DFT results

crystal; symmetry; system; functional; remark; result; expt.
triclinic Pb2ZnCdSbP3; P1; at 8 gigapascals; HSE06; -; calculated band gap 0.36 eV; -
monoclinic strontium calcium cadmium oxide (Sr4CaCdO6); C2/m; -; HSE06; -; "highest zone-centre vibration of the computed cell 470.0 cm⁻¹; energy of mixing from Sr2CdO3 and Sr2CaO3 in the P-3m1 structure 0.193 meV/atom"; -
rhombohedral calcium nickel fluoride (CaNiF6); R-3; -; r²SCAN; -; energy of formation -2.68 eV/atom; -
Sb2S2Te; R-3m; -; rev-vdW-DF2; -; bulk modulus 36 GPa; -
3R-MoSe2; -; under uniaxial strain of +1% in the [1-100] direction; HSE06+D3; -; calculated band gap 1.43 eV; MoSe2 (R3m): optical gap 1.54 eV (nanostructure, 1 layer, photoluminescence)
rhombohedral HgGeSb2; R-3m; -; HSE06; -; bulk modulus 61 GPa; -
tetragonal strontium palladium copper germanide (SrPdCuGe2); I-4m2; -; PET-OMAD-S (machine-learned potential); without LO-TO splitting; top optical phonon 214 cm-1; -
triclinic In2YKI5Cl; P1; -; HISS; -; calculated band gap 3.73 eV; -
tetragonal titanium cobalt hydride (Ti2CoH2); I4/mmm; -; PET-OMat-S (machine-learned potential); -; volume 9.6 Å³/atom; -
cubic intermetallic PtRhCu2; Fm-3m; -; TM; -; volume 12.9 Å³/atom; -
trigonal yttrium scandium aluminum nitride (YScAlN3); P3m1; -; LAK; -; "elastic constant C13 90.88 GPa; elastic constant C33 445.0 GPa; elastic constant C44 126.4 GPa; Poisson's ratio (Hill average) 0.254; longitudinal speed of sound in a polycrystal 8.694 km/s; transverse speed of sound in a polycrystal 4.994 km/s"; -
orthorhombic GaCuSeS; I2_12_12_1; -; r²SCAN; -; highest zone-centre vibration of the computed cell 333.2 cm⁻¹; -
hexagonal strontium platinum arsenide (SrPtAs); P6_3/mmc; -; SCAN; -; density of states within about 0.2 eV of the Fermi level 0.539 states/eV per atom; -
orthorhombic Cd3HgSe2Te2; Cmm2; -; HSE06; -; calculated smallest direct gap 0.938 eV; -
hexagonal lithium chloride (LiCl); P6_3/mmc; -; PBEsol; -; volume 19.2 Å³/atom; LiCl (Fm-3m): volume 17.00 Å³/atom (diffraction)
tetragonal zirconium ruthenium nickel silicide (ZrRuNiSi2); I-4m2; -; SevenNet-0 (machine-learned potential); -; bulk modulus 171 GPa; -